[DFT (PBE)] InScN2 [R-3m]: atomic volume = 12.4 Å^3/atom
[DFT (PBEsol)] In5P3Sb2 [Cm], +1.2% isotropic strain within the (001) plane: first-shell P bond distance (max.) = 2.603 Å, strain component in the direction normal to (001) = -1.119 %
[optB88-vdW] Zr2Hf3S3Se7 [P3m1]: calculated smallest direct gap = 0.965 eV
[DFT (PBEsol)] B1 gallium phosphide: ΔEf = -0.06 eV/atom [expt.: GaP (F-43m): formation enthalpy -100 kJ/mol (298 K, thermochemical tables)]
[GFN1-xTB (tight binding)] Si7C [P-43m], uniaxially strained by +2% along [001]: DOS within ~0.2 eV of EF = 0.145 states/eV per atom, energy relative to the unstrained structure = 2.424 meV/atom, applied uniaxial stress (σ > 0 for tension) = 2.012 GPa
[rSCAN] W4ZnCdO10 [Amm2]: DOS within ~0.4 eV of EF = 0.259 states/eV per atom
[r2SCAN+D4] willemite-II silicon nitride: ΔEf = -1.30 eV/atom [expt.: Si3N4 (P63): formation enthalpy -828 kJ/mol (powder, 298.15 K, fluorine combustion calorimetry)]
[PET-MAD-S 1.6 (machine-learned potential)] Ga5N2P2As [R3m], uniaxially strained by +1% along [0001]: atomic volume = 17.1 Å^3/atom
[PET-OMAD-S (machine-learned potential)] Sn3Si3C4Ge2 [Cm], +2% isotropic strain within the (001) plane: atomic volume = 16.5 Å^3/atom
[DFT (PBEsol)] potassium peroxide (KO) [P-62m]: atomic volume = 17.8 Å^3/atom [expt.: KO (Cmce): volume 19.10 Å³/atom (diffraction)]
[r2SCAN meta-GGA] K10N3Cl [P-6m2]: DOS within ~0.4 eV of EF = 0.467 states/eV per atom
[PW91] Fe2Co3Au3 [Pmmm]: DOS within ~0.2 eV of EF = 0.820 states/eV per atom, spin polarization near the Fermi level = -65.91 %, maximum local spin moment = 3.027 μ_B
[DFT (PBEsol)] AgCrS2 [R3m]: harmonic mean of the directional hole effective masses = 0.750 mₑ, maximum local spin moment = 2.831 μ_B [expt.: ordered moment 2.66 μB (for Cr, 1.5 K, neutron powder diffraction)]
[DFT (PBE)] Ti7Ag3Al4 [P4mm]: DOS within ~0.4 eV of EF = 1.018 states/eV per atom
[PET-OMAD-S (machine-learned potential)] TaZr2HfSi4 [Pmmm]: ΔEf = -0.52 eV/atom
[r2SCAN meta-GGA] PtSn3Se8 [C2/m], +1% isotropic strain within the (001) plane: harmonic mean of the directional hole effective masses = 0.331 mₑ
[DFT (PBEsol)] NiCdAg3Se4 [P-43m], opposite spins on successive (111) layers: magnetic moment per atom = 0.00 μB/atom
[rVV10] WSnS4 [P-6m2]: crystal density = 5.742 g/cm3, mean nearest-neighbor separation = 2.538 Å, lattice parameter a = 3.427 Å, lattice constant c = 12.25 Å, average nearest-neighbor distance at the 6-coordinate W site = 2.493 Å
[DFT (PBEsol)] Zn3BeS4 [P3m1], -1% isotropic strain within the (11-20) plane: atomic volume = 17.8 Å^3/atom
[r2SCAN meta-GGA] NdRh3C [Pm-3m], -1.5% biaxial strain in the (001) plane: energy relative to the unstrained structure = 6.191 meV/atom, average in-plane normal stress (+ tensile, − compressive) = -4.434 GPa
[PET-OMat-S (machine-learned potential)] SnPb4S3Se2 [I4mm], uniaxially strained by +1% along [100]: energy relative to the unstrained structure = 0.427 meV/atom, applied uniaxial stress (σ > 0 for tension) = 0.477 GPa
[LAK] Ru3IrO8 [Cmmm], +2% biaxial strain in the (010) plane, other dimensions held: DOS within ~0.4 eV of EF = 0.506 states/eV per atom, energy relative to the unstrained structure = 17.48 meV/atom, average in-plane normal stress (+ tensile, − compressive) = 12.78 GPa
[MEAM (force field)] PdCo4 [Cmcm], uniaxially strained by -3% along [100]: atomic volume = 11.8 Å^3/atom
[DFT (PBEsol)] Sr3Ru2O5Br2 [I4/mmm]: atomic volume = 16.8 Å^3/atom
[DFT (PBEsol)] HgMgSeTe [R3m]: wavenumber of the lowest-lying optical phonon at the Brillouin zone centre (negative if imaginary) = 29.70 cm⁻¹
[DFT (PBEsol)] RbCuTe [P4/nmm], +1% biaxial strain in the (001) plane: calculated energy gap = 0.42 eV
[vdW-DF-cx] ZnCa3O4 [Pmm2] (remark: doubtful): harmonic mean of the directional hole effective masses = 1.458 mₑ
[DFT (PBE)] In5RhCe [P4/mmm], -3.6% isotropic strain within the (001) plane: atomic volume = 23.0 Å^3/atom
[r2SCAN meta-GGA] SnTiPbSrO6 [Pmm2]: harmonic mean of the directional hole effective masses = 0.674 mₑ
[DFT (PBE)] NaAu2 [Fd-3m], uniaxially strained by -0.75% along [110]: crystal density = 11.11 g/cm3, mean nearest-neighbor separation = 2.955 Å, shortest bond length from Na to its first coordination sphere = 3.274 Å, first-shell Na bond distance (max.) = 3.442 Å, average lateral strain = 0.234 %
[WC] HfSiC2 [P3m1] (remark: doubtful: it includes the strain energy of another functional's geometry): ΔEf = -0.04 eV/atom
[DFT (PBE)] scotlandite (lead sulfite), +1.5% isotropic strain within the (010) plane: calculated energy gap = 3.28 eV